Simulation summary

Calculations on rutile (titanium dioxide) with DFT-r2SCAN yield a formation energy of -3.32 eV per atom. Experimentally, it has a formation enthalpy of -943.9 kJ/mol (298 K, CODATA review of thermochemical data).
With DFT-PBEsol, we obtain for monoclinic ordered Ge1.5Si1.5N4 (Pm) a formation energy of -0.67 eV per atom.
Calculations on orthorhombic Ta2NbC3 (Immm) with DFT-PBE yield a formation energy of -0.64 eV per atom.
Calculations on orthorhombic NaO4Cl with DFT-PBE (remark: doubtful) yield a formation energy of -0.56 eV per atom. Experimentally, it has a formation enthalpy of -92.18 kcal/mol, or -0.6662 eV/atom (orthorhombic, 298 K).
With DFT-PBEsol, we obtain for trigonal diniobium carbide (P-3m1) a formation energy of -0.55 eV per atom. As measured, Nb2C (Mo2C type, hexagonal, P63/mmc) has a formation enthalpy of -190 kJ/mol (298 K).
Calculations on SnSi9Ge2 (Fmm2) with DFT-r2SCAN yield a formation energy of 0.15 eV per atom.
Calculations on Mg3Zn5Se6Te2 (P1) with DFT (LDA) yield a formation energy of -0.77 eV per atom.
With PET-MAD-S 1.6 (machine-learned potential), we obtain for tetragonal KNa3In2Al2 (P-4m2) a formation energy of -0.04 eV per atom.